First-principles data

* InCl (indium(I) chloride) (space group #63): MS2 computed band gap 0.76 eV
* TaVC2 (space group #156), using the TaSiC2 cell parameters: MS2 computed band gap 0.00 eV
* rock-salt NaCl (space group Fm-3m), at 8 GPa: GW (G₀W₀@PBEsol) computed band gap 8.87 eV; vs experiment: NaCl (NaCl structure, Fm-3m) at ambient pressure: band gap = 8.6 eV
* CaSn2Sb2 (space group #164), using the CaZn2Sb2 cell parameters: GGA-PBE computed band gap 0.00 eV
* beta-sodium azide, +3% strain applied along the [0001] axis: GW (G₀W₀@PBEsol) computed band gap 7.56 eV
* rocksalt barium sulfide: GLLB-SC computed band gap 4.55 eV; vs experiment: band gap = 3.81 eV (NaCl type, single crystal, 2 K, indirect, X conduction band to Γ valence band)
* HfNi2Sn (space group #225), using the TiNi2Sn cell parameters: GGA-PBEsol computed band gap 0.00 eV; vs experiment: unstrained HfNi2Sn (Heusler, Fm-3m): band gap = 0 eV (a metal, no gap)
* hexagonal diamond Si (space group P63/mmc), +3% biaxial strain in the (10-10) plane: B3LYP computed band gap 1.34 eV; vs experiment: unstrained Si (4-layer polytype, P63/mmc): band gap = 1.2 eV (optical transmission)